DFT results

compound	space group	observed	method	cell volume per atom [A^3/atom]
LiMoN2	P63/mmc, No. 194	-	r²SCAN	9.5
NaSbSe2	Fdd2	-	HSE06	26.9
Sr2HfTe4	Pbam	-	r2SCAN+rVV10	34.7
BiSI (bismuth sulfoiodide)	Pmmn, No. 59	BiSI (Pnma): volume = 29.62 Å³/atom (diffraction)	r2SCAN+rVV10	35.3